Calculations on monoclinic In$_{4}$Se$_{5}$ [C2, monoclinic] with r2SCAN+rVV10 yield an E$_{f}$ of -0.66 eV atom⁻¹. With r2SCAN+rVV10, we obtain for rhombohedral Bi$_{4}$Au$_{3}$Y$_{3}$ [R3m, rhombohedral] an E$_{f}$ of -0.69 eV atom⁻¹. Calculations on orthorhombic InZn$_{3}$AsSe$_{3}$ [Pmm2, orthorhombic] with HSE06 yield an E$_{f}$ of -0.71 eV atom⁻¹. Calculations on paramontroseite VO$_{2}$ with r2SCAN+U yield an E$_{f}$ of -2.38 eV atom⁻¹. In experiments on V2O4 (α, P21/c), the formation enthalpy is -341.1 kcal/mol (298 K). With HSE06, we obtain for orthorhombic WBaO$_{3}$F$_{2}$ [Pmn2$_{1}$, orthorhombic] an E$_{f}$ of -2.93 eV atom⁻¹. With LDA, we obtain for hexagonal MoWU$_{4}$ [P6/mmm, hexagonal] an E$_{f}$ of 0.06 eV atom⁻¹. With r2SCAN+rVV10, we obtain for rhombohedral Bi$_{3}$InSb$_{6}$ [R$\bar{3}$m, rhombohedral] an E$_{f}$ of 0.04 eV atom⁻¹. Calculations on cubic MnPo [F$\bar{4}$3m, cubic] with r2SCAN+rVV10 yield an E$_{f}$ of -0.23 eV atom⁻¹. With r2SCAN, we obtain for cubic TaHf$_{3}$Ba$_{4}$O$_{12}$ [Im$\bar{3}$m, cubic] an E$_{f}$ of -3.51 eV atom⁻¹. Calculations on Lu2Mg2BeHfTi2O12 [I41/acd] with r2SCAN yield an E$_{f}$ of -3.34 eV atom⁻¹. Calculations on Zr2GeO6 [Pbcn] with r2SCAN yield an E$_{f}$ of -3.06 eV atom⁻¹. Calculations on orthorhombic InSbSe$_{3}$ [Pnma, orthorhombic] with r2SCAN+rVV10 yield an E$_{f}$ of -0.49 eV atom⁻¹. With r2SCAN, we obtain for monoclinic Ga$_{2}$AgSi$_{2}$AsP$_{4}$ [C2, monoclinic] an E$_{f}$ of -0.28 eV atom⁻¹. Calculations on tetragonal RhInS$_{3}$ [I4$_{1}$/amd, tetragonal] with r2SCAN yield an E$_{f}$ of -0.67 eV atom⁻¹. Calculations on InGaVO4 [Imma] with r2SCAN yield an E$_{f}$ of -2.02 eV atom⁻¹. With PBEsol, we obtain for rhombohedral IrFe$_{3}$YAs$_{12}$ [R$\bar{3}$, rhombohedral] an E$_{f}$ of -0.47 eV atom⁻¹. With r2SCAN, we obtain for NbMnCo2 [Fm-3m] an E$_{f}$ of -0.23 eV atom⁻¹. With r2SCAN+rVV10, we obtain for orthorhombic HfBaSe$_{3}$ [Pnma, orthorhombic] (NM calculation) an E$_{f}$ of -1.94 eV atom⁻¹. With r2SCAN, we obtain for tetragonal ZnMgSb$_{4}$ [P4$_{1}$, tetragonal] an E$_{f}$ of -0.15 eV atom⁻¹. With r2SCAN, we obtain for BaNi3P7 [R3m] an E$_{f}$ of -0.31 eV atom⁻¹. Calculations on rhombohedral Tc$_{3}$Mo$_{3}$NaTe$_{3}$Se$_{5}$ [R3, rhombohedral] with r2SCAN+rVV10 yield an E$_{f}$ of -0.63 eV atom⁻¹. With PBEsol, we obtain for tetragonal Al$_{3}$Zr$_{5}$ [I4/mcm, tetragonal] an E$_{f}$ of -0.37 eV atom⁻¹. Experiment gives it a formation enthalpy of -384 kJ/mol, or -0.4975 eV/atom (Knudsen effusion). Calculations on monoclinic NbUO$_{5}$ [P2$_{1}$/c, monoclinic] with r2SCAN yield an E$_{f}$ of -3.18 eV atom⁻¹. Calculations on hexagonal Lu$_{2}$AsTe [P6$_{3}$/mmc, hexagonal] with r2SCAN+rVV10 yield an E$_{f}$ of -1.61 eV atom⁻¹. With r2SCAN, we obtain for cubic MoCrSrBaO$_{6}$ [F$\bar{4}$3m, cubic] an E$_{f}$ of -2.75 eV atom⁻¹. Calculations on tetragonal ZnIrZrCa$_{7}$ [P4/nmm, tetragonal] with r2SCAN yield an E$_{f}$ of -0.17 eV atom⁻¹. Calculations on rhombohedral Y$_{4}$Ba$_{3}$O$_{9}$ [R$\bar{3}$c, rhombohedral] with r2SCAN yield an E$_{f}$ of -3.48 eV atom⁻¹. With r2SCAN+rVV10, we obtain for trigonal SnAlKSb$_{2}$ [P3m1, trigonal] an E$_{f}$ of -0.32 eV atom⁻¹. With r2SCAN, we obtain for monoclinic AlCsSeS [P2$_{1}$/c, monoclinic] an E$_{f}$ of -1.47 eV atom⁻¹. With r2SCAN, we obtain for orthorhombic MoGe [Pnma, orthorhombic] an E$_{f}$ of -0.03 eV atom⁻¹. With HSEsol, we obtain for NaCaBrCl4 [Pnma] an E$_{f}$ of -1.65 eV atom⁻¹. With r2SCAN, we obtain for WC-type HfS an E$_{f}$ of -1.71 eV atom⁻¹.